Computed values

cubic barium metatitanate, +1.5% (110) biaxial strain by DFT (PBEsol) => calculated E_g^dir 1.670 eV [experiment: unstrained BaTiO3 (Pm-3m): band gap 3.41 eV (thermal gap from high-temperature equilibrium conductivity (above 600 C), conductivity minimum vs PO2)]
HfTiV2Si4 (space group Pm) by DFT (PBEsol) => density of states N(E) averaged over approximately E_F ± 0.2 eV 0.638 states/eV per atom
GaAlO3 (space group R3m), +0.8% biaxial strain in the (11-20) plane by DFT (PBE) => calculated E_g^dir 2.724 eV [experiment: GaAlO3 (alloy, R-3c): band gap 6.45 eV (film, XPS energy-loss onset)]
ordered Sn0.5Si0.5O2 (space group Cmmm), (010) in-plane biaxial strain of +3%, no out-of-plane cell relaxation by DFT (PBE) => total energy per atom referenced to zero strain 35.24 meV atom⁻¹, half-trace of the in-plane stress tensor (compression negative) 17.47 GPa
nickel (space group Fm-3m) by DFT (PBE) => elastic stiffness c11 270.2 GPa, elastic stiffness c12 153.6 GPa, elastic stiffness c44 127.8 GPa, VRH Poisson's ratio 0.291, isotropic aggregate V_P 5.992 km s⁻¹, polycrystalline transverse sound velocity 3.251 km s⁻¹ [experiment: C11 250 GPa (298 K), C12 153 GPa (fcc, 300 K), C44 124.7 GPa (cubic, single crystal, 298 K), Poisson's ratio 0.31 (293 K), longitudinal speed of sound 5.6 km/s (isotropic), transverse speed of sound 3 km/s (isotropic)]
ordered W0.75Mo0.25Se2 (space group Imm2), -1% (001) biaxial strain by DFT-LDA (remark: doubtful) => electron effective mass m* 0.47 mₑ
Al2Rh (space group P4/mmm), +6.75% [100]/[001] shear strain by r2SCAN meta-GGA (remark: without LO-TO splitting) => ω_max(Γ) 382 cm⁻¹
Au3CuSn4 (space group P2/m) by PET-MAD-S 1.6 (machine-learned potential) => minimum optical phonon frequency ω_min at the Γ point (imaginary modes negative) 36.88 cm⁻¹
Ti2SiTe6 (space group C2/m), +1% biaxial strain in the (001) plane by rev-vdW-DF2 => density of states N(E) averaged over approximately E_F ± 0.2 eV 0.419 states/eV per atom, half-trace of the in-plane stress tensor (compression negative) 0.919 GPa
Al8C4S3O (space group R3m) by DFT (PBEsol) (remark: doubtful) => hole effective mass (harmonic mean over directions) 0.477 mₑ
Sc2AlN3 (space group C2/c) by DFT (PBEsol) => minimum distance from Al to its nearest neighbors 2.088 angstrom, longest Al bond length in the first coordination shell 2.212 angstrom
hexagonal vanadium disilicide by DFT (PBE) => calculated electronic band gap 0.00 eV [experiment: band gap 0 eV (a metal, no gap)]
KCo2Se2 (space group I4/mmm), at a pressure of 1.5 GPa by RPBE (remark: doubtful: it relaxed to a cell whose proportions differ from the given one's by over 8%) => density of states N(E) averaged over approximately E_F ± 0.2 eV 0.785 states/eV per atom, spin polarization around the Fermi energy -57.86 %, maximum local spin moment 2.075 μ_B [experiment: KCo2Se2 (I4/mmm) at ambient pressure: ordered moment 0.72 μB (single crystal, for Co, SQUID-VSM magnetisation)]
molybdenum(IV) selenide, nanosheet, in-plane ε_xx = ε_yy = -0.5% by DFT (PBEsol) => conduction band minimum below the vacuum level 3.76 eV
K2TaNbO6 (space group Fm-3m) by r2SCAN meta-GGA => lattice parameter along the a axis 7.987 angstrom, D_calc 5.842 g cm⁻³, mean distance to the closest neighbouring atom 2.161 angstrom
ordered Ge0.25Si0.75O2 (space group C2/m), +0.75% (100) biaxial strain by HSE06@PBE => calculated E_g^dir 5.763 eV
NaCoF4 (space group Cmmm) by HSEsol => calculated electronic band gap 4.03 eV
Pb2AlNbO6 (space group P4/mmm), +1% (001) biaxial strain by DFT (PBEsol) => cell volume per atom 12.3 A^3/atom
Cd4SSe2Te (space group Pmm2) by PET-OMAD-S+D3(BJ) (machine-learned potential) => heat of formation -0.46 eV atom⁻¹
Sn2N2S (space group P6_3/mmc) by DFT (PBEsol) (remark: doubtful: the cell is unstable against strain in DFT) => elastic stiffness c11 156.3 GPa, elastic stiffness c12 166.6 GPa, elastic stiffness c13 91.70 GPa, elastic stiffness c33 207.3 GPa, elastic stiffness c44 -36.49 GPa
tungsten(IV) sulfide (space group P6_3/mmc), uniaxially strained by +4.5% along [1-100], zero transverse strain by PET-OMat-S+D3(BJ) (machine-learned potential) => total energy per atom referenced to zero strain 23.90 meV atom⁻¹, tension-positive uniaxial stress 9.338 GPa
NaSrP (space group P-62m), +1% (0001) biaxial strain by HSE06@PBE => calculated electronic band gap 1.87 eV
Sc2ZrAs2Se2 (space group Pmmm), +3% biaxial strain in the (010) plane by DFT (PBEsol) => longest Se bond length in the first coordination shell 2.763 angstrom, ε_zz (z normal to the (010) plane) -0.755 %
Sc2BaSnO6 (space group R3) by MACE-MPA-0 (machine-learned potential) (remark: without LO-TO splitting) => ω_max(Γ) 640 cm⁻¹
Si3CGe2 (space group P3m1) by r2SCAN+SOC => cell volume per atom 17.5 A^3/atom
Ge2Bi2Te5 (space group Cm) by r2SCAN meta-GGA (remark: doubtful: it includes the strain energy of another functional's geometry) => heat of formation -0.09 eV atom⁻¹ [experiment: Ge2Bi2Te5 (P-3m1): formation enthalpy -210 kJ/mol (powder, 298 K, EMF of concentration cells)]
MgSnO2 (space group Imma), +1% axial strain in the [010] direction by PBE+D3(BJ) => cell volume per atom 16.5 A^3/atom
MoFeAl6 (space group C2/m), +1.2% (100) biaxial strain by EAM (force field) (remark: doubtful: it relaxed to a cell whose proportions differ from the given one's by over 8%) => cell volume per atom 16.4 A^3/atom
Pb2BiTaO6 (space group P4/mmm), fixed Ba2BiTaO6 cell by DFT (PBE) (remark: doubtful) => density of states N(E) averaged over approximately E_F ± 0.2 eV 0.142 states/eV per atom
Sn2SiGeO8 (space group Cmmm) by DFT (PBEsol) => bulk modulus B 226 GPa
In4Al2P3Sb3 (space group P3m1) by DFT (PBEsol) => cell volume per atom 28.1 A^3/atom
Hf3Nb2C5 (space group R-3m) by MACE-MPA-0 (machine-learned potential) (remark: without LO-TO splitting) => ω_max(Γ) 687 cm⁻¹